Calculated properties

3R-WS2 (R3m, #160) / GW (G0W0 from PBE) / theoretical energy band gap 1.37 eV [measured: optical gap = 2.07 eV (3R)]
SnHfSi2O8 (Pmmm) / HSE06@PBE / theoretical lowest direct bandgap 3.643 eV
Hf3ZrO8 (P-4m2), -1% biaxial strain in the (001) plane / PET-OMat-S (machine-learned potential) / E(ε) − E(0) 4.021 meV atom⁻¹ / mean biaxial stress (tension positive) -5.759 GPa
LiScAuSn (F-43m) / r2SCAN / mean density of states in a window of roughly ±0.2 eV centred on EF 0.502 states/eV per atom / mean Fermi velocity ⟨vF⟩ 4.458 10⁵ m/s
monoclinic TiNbGe2Si2 (C2, #5), shear strain of +2.25% between the [010] and [100] directions / PBEsol / nearest-neighbor distance averaged over all atoms 2.575 Å / minimum distance from Ti to its nearest neighbors 2.596 Å / distance from titanium to the furthest atom in its first coordination sphere 3.320 Å
Hf3Si3N8 (C2) / GLLB-SC (remark: doubtful) / hole effective mass (harmonic mean over directions) 2.469 m₀
CuPt-ordered InGaSb2 (R3m), +1% biaxial strain in the (11-20) plane / PET-OMat-S (machine-learned potential) / E(ε) − E(0) 1.662 meV atom⁻¹ / mean biaxial stress (tension positive) 0.769 GPa
tetragonal Pb2MnN2 (I4/mmm, #139) / LDA / theoretical energy band gap 0.00 eV
CdCuO2 (R3m), -0.5% uniaxial strain along [0001] / SCAN / mean density of states in a window of roughly ±0.2 eV centred on EF 0.488 states/eV per atom / mean Fermi velocity ⟨vF⟩ 1.755 10⁵ m/s / spin polarization near the Fermi level -94.49 % / largest atomic spin magnetic moment 0.641 μB
TiGe (Fm-3m), on the lattice of ZrGe / LDA / c44 12.13 GPa / isotropic Poisson ratio (VRH) 0.330 / longitudinal wave velocity of the polycrystalline aggregate 4.168 km/s / shear sound speed (polycrystalline) 2.100 km/s / θD from elastic constants 261.4 K
MgZnO2 (P4/mmm), -0.8% uniaxial strain along [110] / GW (G0W0 from PBE) / theoretical energy band gap 2.90 eV [measured: MgZnO2 (alloy, P63mc): band gap = 4.5 eV (film)]
rhombohedral Fe5Co3Pt2 (R-3m, #166) / PBE / length of lattice vector a 4.166 Å / cell length c 25.44 Å / crystallographic density Dx 11.02 g/cm3 / nearest-neighbor distance averaged over all atoms 2.458 Å
wurtzite AlN (P63mc, #186), shear strain of +2.4% between the [0001] and [11-20] directions / MACE-MPA-0 (machine-learned potential) / E(ε) − E(0) 1.952 meV atom⁻¹ / tangential stress 2.439 GPa
orthorhombic FeGe2 (Fmmm, #69) / PBEsol / distance from germanium to the furthest atom in its first coordination sphere 3.115 Å
hexagonal SnC (P63mc, #186) / WC / mean atomic volume 16.4 Å^3/atom
CdI2-type MgCl2 / PBEsol+D3 / mean atomic volume 21.7 Å^3/atom [measured: volume = 22.68 Å³/atom (diffraction)]
BaPbO3 (Imma), started as C2/m / MACE-MPA-0 (machine-learned potential) / energy difference ΔE with respect to the Pm-3m phase -21.75 meV atom⁻¹
rhombohedral InAlO3 (R32, #155), biaxial ε∥ = -2.25%, (11-20) plane / MACE-MPA-0 (machine-learned potential) / E(ε) − E(0) 11.08 meV atom⁻¹ / mean biaxial stress (tension positive) -7.542 GPa
CaF2-type PtGa2, with the lattice vectors of PtAl2 / MACE-MPA-0 (machine-learned potential) / bulk modulus K 112 GPa
orthorhombic In3GaSb4 (Pmm2, #25) / r²SCAN+rVV10 / mean atomic volume 33.1 Å^3/atom
rhombohedral MnCo3Ni (R3m, #160) / r2SCAN / magnetic moment per atom 1.78 μ_B/atom
Sr2TiNbO6 (P4/mmm) / PBEsol / E_form -3.15 eV per atom
rhombohedral Ga2Al3P3As2 (R3m, #160), biaxial ε∥ = -1.5%, (0001) plane / PBE / theoretical energy band gap 1.11 eV
PdTaNbSe6, two-dimensional structure / PBEsol / mean density of states in a window of roughly ±0.2 eV centred on EF 0.179 states/eV per atom
CuAu-ordered GaAlAs2 (P-4m2), -1% biaxial strain in the (001) plane / PBE / length of lattice vector a 4.022 Å / cell length c 5.783 Å / crystallographic density Dx 4.377 g/cm3 / nearest-neighbor distance averaged over all atoms 2.474 Å / minimum distance from As to its nearest neighbors 2.472 Å / distance from arsenic to the furthest atom in its first coordination sphere 2.481 Å
tetragonal Zn2SeS (P-4m2, #115), biaxial ε∥ = +2%, (001) plane / PBEsol / lowest optical phonon frequency at Γ (imaginary shown as negative) 80.72 cm⁻¹
monoclinic TiSe2O6 (P21/c, #14) / PBEsol / theoretical lowest direct bandgap 2.493 eV
rhombohedral BAlAsSb (R3m, #160) / PBE / E_form 0.34 eV per atom
GaAlS3 (Cc), -1.5% biaxial strain in the (001) plane / PBEsol / conduction-band effective mass 0.29 m₀
rhombohedral HfSi4C5 (R3m, #160) / PBEsol / crystallographic density Dx 5.141 g/cm3 / nearest-neighbor distance averaged over all atoms 1.912 Å / length of lattice vector a 3.153 Å / cell length c 39.49 Å / mean bond length between the Hf site and its 4 nearest neighbours 2.100 Å
SiO2 (P6222) / optB86b-vdW / mean atomic volume 13.9 Å^3/atom [measured: volume = 13.23 Å³/atom (diffraction)]
tetragonal SnSiTe (P4/nmm, #129), biaxial ε∥ = +2.4%, (001) plane / r²SCAN+rVV10 / lattice strain Δd/d0 of the (001) planes -2.114 %